First-principles data

compound	symmetry	case	experiment	method	remark	result
La4SnSbTe2	No. 10	-	-	HSE06	-	volume 34.7 Å3/atom
B8P6SbAs	No. 38	[001] axis strained uniaxially by -1.2%	-	PBEsol	-	volume 12.4 Å3/atom
Ba7Sb3N2	No. 139	-	-	PBEsol	-	formation energy -0.91 eV atom⁻¹
Li2TaBiO6	R3	-	-	mTASK	-	directional harmonic mean hole mass ⟨1/mh*⟩⁻¹ 2.715 m_0
Ce2MnCuSi4	No. 38	-	-	PET-OMat-S (machine-learned potential)	-	formation energy -0.57 eV atom⁻¹
FeGa2	No. 123	-	-	optB88-vdW	not the ground state; doubtful	density of states N(E) averaged over approximately EF ± 0.2 eV 0.698 states/eV per atom; average band velocity magnitude at EF 4.080 10⁵ m/s
ZrTa5Si4	No. 83	-	-	PBEsol	-	formation energy -0.65 eV atom⁻¹
Ni3In2Bi	No. 191	+2.25% biaxial strain in (0001), no Poisson relaxation	-	r2SCAN	-	density of states N(E) averaged over approximately EF ± 0.2 eV 0.724 states/eV per atom; total energy per atom referenced to zero strain 13.63 meV/atom; mean in-plane stress σ∥ (positive = tensile) 5.305 GPa
Li2SnF6	No. 150	+2% biaxial strain in (10-10), no Poisson relaxation	-	r2SCAN+D3(BJ)-ATM	-	electron band mass 0.78 m_0
T′-phase La2CuO4	-	(100) biaxial strain, ε = +0.8%	unstrained La2CuO4 (Cmce): volume 13.63 Å³/atom (diffraction)	PBEsol	-	volume 14.2 Å3/atom
Li2Ba2AsBi	No. 187	-	-	r2SCAN	doubtful	electron band mass 0.39 m_0
HfV3CN2	Imm2	-	-	PET-OMAD-S (machine-learned potential)	without LO-TO splitting	highest optical phonon frequency at Γ 786 cm^-1
XeC2O4F2	C2/m	at 1.5 GPa	-	r2SCAN+D3(BJ)	-	volume 14.8 Å3/atom
HfW3N2	No. 99	-	-	r2SCAN+SOC	-	density of states N(E) averaged over approximately EF ± 0.2 eV 0.297 states/eV per atom
BaSeF6	No. 5	-	-	HSE06+BSE	-	median energy of optical excitations 9.444 eV
CuInBr4	No. 12	-	-	r2SCAN+D3(BJ)	-	volume 26.7 Å3/atom